BaLaGaO4 (I4mm, tetragonal), (100) surface plane, film 6.0 angstroms in thickness
functional: PBE0@PBE
E_vac − E_CBM: 2.15 eV

CdCl2 (R-3m), sheet, 5 layers
functional: LDA
E_vac − E_CBM: 4.80 eV

zinc-blende InP (F-43m), (110) surface, 8.4 Å film
functional: HSEsol
E_vac − E_CBM: 3.81 eV
experimental value: electron affinity 4.4 eV ((110) face, derived from the photoelectric threshold)

NaBeAs (P63/mmc, hexagonal), (11-20) surface plane, film 3.8 angstroms in thickness
functional: SCAN
E_vac − E_CBM: 2.31 eV

In2AlSb3 (P3m1, trigonal), (11-20) surface plane, film 4.5 angstroms in thickness
functional: r²SCAN
E_vac − E_CBM: 3.69 eV

In2Al3P4As (Imm2, orthorhombic), (100) surface plane, film 8.0 angstroms in thickness
functional: GGA-PBEsol
E_vac − E_CBM: 4.23 eV

GaAl2NAs2 (Imm2, orthorhombic), (100) surface plane, film 5.7 angstroms in thickness
functional: r2SCAN+D3(BJ)
E_vac − E_CBM: 4.50 eV

Mo3S4SeTe (Cm, monoclinic), sheet, 1 layer thick
functional: r2SCAN+rVV10
remark: doubtful
E_vac − E_CBM: 3.87 eV